formula & symmetry & case & method & remark & result & measured \\
\hline
orthorhombic BaZnCdO3 & Imm2 & - & DFT-r2SCAN & - & density 6.814 g/cm^3; ⟨dNN⟩ 2.188 Å; average distance d_avg from Zn to the 5 nearest atoms 2.114 Å; average distance d_avg from Cd to the 5 nearest atoms 2.240 Å & - \\
tetragonal CsInTe2 & I-4m2 & - & DFT-r2SCAN & - & V/N 40.8 A^3/atom & CsInTe2 (C2/c): volume = 42.56 Å³/atom (293 K, diffraction) \\
CaPtAs2O8 & C2/m & -1% biaxial strain in the (001) plane & DFT-PBEsol & - & strain energy 0.926 meV/atom; average in-plane stress (tensile positive) -1.133 GPa & - \\
tetragonal TiSi & P4/mmm & same cell size and shape as TiAl & AM05 & - & Fermi velocity averaged over the Fermi surface 4.335 10⁵ m/s & - \\
rhombohedral Li2BaMg2Ga2 & R-3m & - & DFT-PBEsol & - & room-temperature resistivity 47.1 micro-ohm cm & - \\
monoclinic ZrSnPtS6 & Cm & same cell size and shape as ZrSnPtSe6 & HSE06+D3(BJ) & - & calculated direct gap Eg,dir 2.104 eV & - \\
monoclinic Pb2Si2CGe3 & Cm & - & DFT-r2SCAN & - & mean nearest-neighbour distance of Pb 2.367 Å & - \\
CsK2CeCl6 & R3 & - & MGGAC & - & magnetic moment per atom 0.10 μB/atom & - \\
MoB2 & Pmmn & - & DFT-PBEsol & - & calculated band-gap energy 0.00 eV & MoB2 (hexagonal, P6/mmm): band gap = 0 eV (metallic, no gap) \\
α-NaAlO2 & - & - & G0W0+BSE & - & n(589 nm) with excitonic effects 1.738 & NaAlO2 (Pna21): refractive index = 1.566 (at 589 nm) \\
YVO4 & P4/nbm & - & SG4 & - & V/N 11.5 A^3/atom & YVO4 (I41/amd): volume = 13.28 Å³/atom (diffraction) \\
cubic Ti6Al2O & Fm-3m & - & DFT-HSE06 & without LO-TO splitting & highest Γ-point phonon frequency 481 1/cm & - \\
orthorhombic Ca2La2IrRu3Sn4 & Fmm2 & - & r²SCAN+rVV10+SOC & - & formation energy per atom -0.57 eV atom⁻¹ & - \\
ScIn2N3 & P3m1 & +2% biaxial strain in the (0001) plane & DFT-PBEsol & - & strain energy 9.787 meV/atom; average in-plane stress (tensile positive) 5.156 GPa & - \\
tetragonal ScTaO4 & I-4m2 & - & DFT-HSE06 & - & V/N 13.1 A^3/atom & - \\
chalcopyrite MgSiN2 & I-42d & +3% isotropic strain within the (001) plane & DFT-r2SCAN & - & strain energy 9.756 meV/atom; average in-plane stress (tensile positive) 5.012 GPa & - \\
trigonal CsRbTeF6 & P3 & +1% isotropic strain within the (0001) plane & DFT (LDA) & - & V/N 17.5 A^3/atom & - \\
tetragonal YIr2Sn & I4/mmm & - & DFT-PBEsol & - & min. optical phonon freq. at Γ (imag. as negative) 117.0 1/cm & - \\
rhombohedral Ca2PdPt3 & R-3m & - & PBEsol+DMFT & - & largest long-lived d-shell local moment in the paramagnetic state 0.026 μB; largest instantaneous d-shell magnetic moment 0.630 μB; QP mass enhancement 1.006 & - \\
orthorhombic Pb2Ge3SeTe4 & Imm2 & - & HISS & - & calculated direct gap Eg,dir 1.078 eV; hole effective mass (harmonic mean over directions) 0.214 mₑ & - \\
orthorhombic TeSeO6 & Pnn2 & - & MACE-MPA-0 (machine-learned potential) & - & bulk modulus K 81 GPa & - \\
orthorhombic V3Cr2W7 & Immm & (100) plane strained biaxially by +3.6%, remaining dimensions unchanged & HSE12s & - & calculated band-gap energy 0.00 eV & - \\
Nb8Ni3Ru & C2/m & -2% biaxial strain in the (001) plane & PET-OMAD-S (machine-learned potential) & without LO-TO splitting & highest Γ-point phonon frequency 259 1/cm & - \\
tetragonal W2V2Ge3Si5 & P4mm & - & DFT-HSE06 & - & formation energy per atom -0.25 eV atom⁻¹ & - \\
rhombohedral AsAt3 & R-3 & - & rVV10 & doubtful & electron effective mass 0.24 mₑ & - \\
monoclinic In6BiPt3 & Cm & - & DFT-HSE06 & doubtful: the cell and its end members may not have kept one structure & enthalpy of mixing ΔH_mix from the P-3m1 end members In3Bi2 and In3Pt2 94.35 meV/atom & - \\
MgCd3SeTe2S & Pm & - & DFT-r2SCAN & - & V/N 30.5 A^3/atom & - \\
cubic GeSi5N8 & F-43m & +1.6% uniaxial strain parallel to [111] & RS-DDH & - & calculated band-gap energy 5.01 eV & - \\
Li6AsO5I & F-43m & - & DFT-r2SCAN & without LO-TO splitting & highest Γ-point phonon frequency 811 1/cm & - \\
SrCuF4 & I4/mcm & - & DFT (LDA) & doubtful: it includes the strain energy of another functional's geometry & formation energy per atom -3.01 eV atom⁻¹ & - \\
Ba2H3Br & P-3m1 & +4.5% shear strain between [11-20] and [1-100] & evGW@r²SCAN & - & calculated direct gap Eg,dir 4.843 eV & - \\
monoclinic Hg6SeSTe4 & C2 & - & DFT-HSE06 & - & formation energy per atom -0.22 eV atom⁻¹ & - \\